First-principles data

Compound  Symmetry  measured  Functional  Result
SrBi6V4O20  P-1  -  r²SCAN  DOS effective mass m_d* of the conduction band 4.4 m_0; effective density of states for electrons at room temperature 2.3e+20 per cm³; ΔE to next CB 0.11 eV; effective hole mass 3.7 m_0; effective hole mass for density of states calculations 5.6 m_0; effective density of states at the valence band edge at room temperature 3.3e+20 per cm³
Cu2HfGa  P63/mmc  -  r²SCAN  reflectance dip wavelength 700 nm; reflectance at the dip minimum 43 %
BaCaCu2Ga2  P-3m1  -  r²SCAN  L* 86; CIELAB a* -6; b* coordinate in CIELAB colour space 9; colour coordinate C* (CIELAB) 10
Na3AgGe  Cmcm  -  r²SCAN  reflectance dip wavelength 550 nm; reflectance at the dip minimum 49 %
Ag2Pt2O7  Fd-3m  -  r²SCAN  bulk modulus K 183 GPa
chromium(III) vanadate  C2/m  CrVO4 (Cmcm): ordered moment 2.1 μB (powder, for Cr, 4.2 K, low-resolution neutron diffraction)  HSE06  highest Cr on-site moment magnitude within atom-centered spheres 2.37 μB; highest V on-site moment magnitude within atom-centered spheres 0.14 μB
SrGeRuO6  P-31c  -  HSE06  theoretical lowest direct bandgap 1.73 eV
BaCuTe2O7  Ama2  -  r²SCAN  hole effective mass along the c axis 2.3 m_0; a-axis hole effective mass 23 m_0
BaNi3P3  Pm-3n  -  r²SCAN  EFG tensor eigenvalue V_zz for Ba 0.00 ×10²¹ V/m²; EFG tensor eigenvalue V_zz for Ni 2.22 ×10²¹ V/m²; EFG asymmetry parameter η at the Ni site 0.00; magnitude of the Ni quadrupole coupling constant 8.71 MHz; highest zero-field quadrupole resonance frequency of the Ni nuclei 4.36 MHz; EFG tensor eigenvalue V_zz for P 2.05 ×10²¹ V/m²
Mg5Zn4  P63/mcm  -  r²SCAN  resistivity–mean free path product along the worst axis 11.7 ×10⁻¹⁶ Ω m²
ordered Rb1.5K0.5AgP  Pm  -  r2SCAN+rVV10  Rb 4p electron count per atom (filled states) 6.0; centroid of the occupied Rb 4p PDOS (E_VBM = 0) -11.98 eV; K 3p electron count per atom (filled states) 6.0; centroid of the occupied K 3p PDOS (E_VBM = 0) -14.83 eV; Ag 4d electron count per atom (filled states) 9.8; centroid of the occupied Ag 4d PDOS (E_VBM = 0) -4.09 eV
Mo2Rh2Pt5  C2/m  -  r²SCAN  molybdenum 4d density of states at the Fermi energy per eV per molybdenum atom 0.82; rhodium 4d density of states at the Fermi energy per eV per rhodium atom 0.94; platinum 5d density of states at the Fermi energy per eV per platinum atom 0.68
CaYAg4  Cmmm  -  r²SCAN  optical absorption per unit volume of a small spherical particle in water between 400 and 700 nm 24 μm²/μm³; optical absorption per unit volume of a small spherical particle in water between 700 and 1350 nm 7.9 μm²/μm³
Y2Ir9B6  P6/mmm  -  r²SCAN  Bader volume averaged over Y sites 14.6 Å³; Bader volume averaged over Ir sites 18.5 Å³; Bader volume averaged over B sites 6.5 Å³
Ba2Si  Fm-3m  -  r²SCAN  DOS effective mass m_d* of the conduction band 2.2 m_0; effective density of states for electrons at room temperature 8.4e+19 per cm³; ΔE to next CB 1.08 eV; effective hole mass 0.83 m_0; effective hole mass for density of states calculations 2.5 m_0; effective density of states at the valence band edge at room temperature 9.9e+19 per cm³
YMn2Ga2C  P4/mmm  -  r²SCAN  L* 78; CIELAB a* 0.00; b* coordinate in CIELAB colour space 7; colour coordinate C* (CIELAB) 7
C6H14Bi2I8N2O4S2  P21  -  r2SCAN+rVV10  d_NN(H–O) 1.01 Å; d_NN(N–H) 1.03 Å; d_NN(H–C) 1.09 Å; d_NN(C–O) 1.22 Å; d_NN(C–S) 1.82 Å; d_NN(H–I) 2.53 Å
BaBON  P21/c  -  r²SCAN  E_hull 0.0 meV per atom; atomization energy per atom 6.09 eV per atom; density 4.96 g cm⁻³
CsLaSnI6  P312  -  r2SCAN+rVV10  CBM effective mass 10.00 m_0
YPd2Al5  Immm  -  r²SCAN  Bader volume averaged over Y sites 16.8 Å³; Bader volume averaged over Pd sites 33.3 Å³; Bader volume averaged over Al sites 11.7 Å³
C14H12N2O5S  P21  -  r2SCAN+rVV10  E_hull 328 meV per atom; atomization energy per atom 4.99 eV per atom; density 1.63 g cm⁻³
Sr2MgRhO5  Cmc21  -  r²SCAN  ΔE_f -2.3 eV per atom
SrNiCr2O8  R-3  -  r2SCAN+U  second-order elastic constant C15 -1.2 GPa
Ag2HgCl2F2  C2/m  -  r²SCAN  DOS effective mass m_d* of the conduction band 0.36 m_0; effective density of states for electrons at room temperature 5.4e+18 per cm³; ΔE to next CB 3.88 eV; effective hole mass 1.9 m_0; effective hole mass for density of states calculations 4.9 m_0; effective density of states at the valence band edge at room temperature 2.7e+20 per cm³